DFT results

| Compound | Space group | System | Method | Remark | Result | lab value |
|---|---|---|---|---|---|---|
| α-copper pyrovanadate | - | (010) face, 15.2 Å film | DFT (r2SCAN) | not the ground state | theoretical band gap 0.63 eV | bulk Cu2V2O7 (Fdd2): band gap = 2.13 eV (powder, diffuse reflectance) |
| Nb3Cr | Fm-3m | (110) surface, 11.2 Å film | WC | doubtful: it includes the strain energy of another functional's geometry | surface energy 2.45 J/m2 | - |
| thallium monotelluride | C2/c | - | vdW-DF2 | doubtful | density of states within about 0.4 eV of the Fermi level 0.294 states/eV per atom | - |
| W2CrSe4Te2 | P3m1 | - | hybrid DFT (HSE06) | not the ground state; doubtful: the cells may be in different spin or electronic states, so their differences needn't come from the stated change | theoretical gap between filled and empty levels 1.170 eV | - |
| Sr2Pd4SnSb3 | P-4m2 | neutral O interstitial, 30-atom cell, from the pure elements | DFT (r2SCAN) | doubtful: a label or description may not fit the structure that was computed | formation energy -2.16 eV | - |
| CePd2Al8 | C2/m | - | PET-OMat-S (machine-learned potential) | - | shear modulus (Hill average) 47.84 GPa; Young's modulus (Hill average) 122.4 GPa; Poisson's ratio (Hill average) 0.279; longitudinal speed of sound in a polycrystal 5.699 km/s; transverse speed of sound in a polycrystal 3.153 km/s; elastic Debye temperature 400.2 K | - |
| Sr3Cd4La | P4/mmm | - | PET-MAD-S 1.6 (machine-learned potential) | - | volume 31.9 Å³/atom | - |
| Co2GaGe2 | P-3m1 | - | DFT (LDA) | - | volume 13.0 Å³/atom | - |
| Fe5Pt2Ni | Pbam | neutral Ni vacancy, 32-atom cell | DFT (PBEsol) | - | density of states within about 0.4 eV of the Fermi level 1.040 states/eV per atom; spin polarisation near the Fermi level -25.22 %; net spin moment of the cell 58 μB; largest spin moment on one atom 2.770 μB | - |
| CuIn2PSe2 | I-4m2 | - | DFT (PBEsol) | - | theoretical gap between filled and empty levels 0.000 eV | - |
| Ti5N2 | P-1 | - | DFT (r2SCAN) | - | density of states within about 0.4 eV of the Fermi level 0.635 states/eV per atom | - |
| NaAgBi2W4O16 | Cm | - | DFT (r2SCAN) | doubtful | mean electron effective mass 1.49 m_e | - |